DFT results

- Cu₃In₂Sb (space group Amm2): DFT (r2SCAN) atomic volume 18.8 Å³ per atom
- TiAg₂Al₅ (space group I4/mmm): MACE-MPA-0 (machine-learned potential) atomic volume 16.1 Å³ per atom
- Ag₆SnSO₈ (space group I4₁/amd), (110) in-plane biaxial strain of +2%: GAM atomic volume 17.3 Å³ per atom
- MnGe₂ (space group P4/mmm), spin-restricted: DFT (r2SCAN) atomic volume 14.6 Å³ per atom
- RbScTe₂ (space group R-3m): MS1 atomic volume 35.1 Å³ per atom
- CaGe₄O₉ (space group C2), (010) in-plane biaxial strain of +0.5%: MACE-MPA-0 (machine-learned potential) atomic volume 12.7 Å³ per atom
- RuPt₄NiSi₄ (space group Amm2): DFT (PBEsol) atomic volume 14.1 Å³ per atom
- L10 NbIr, (100) in-plane biaxial strain of -0.8%: vdW-DF3-opt2 atomic volume 15.6 Å³ per atom; vs measured: unstrained NbIr (P4/mmm): volume = 15.65 Å³/atom (diffraction)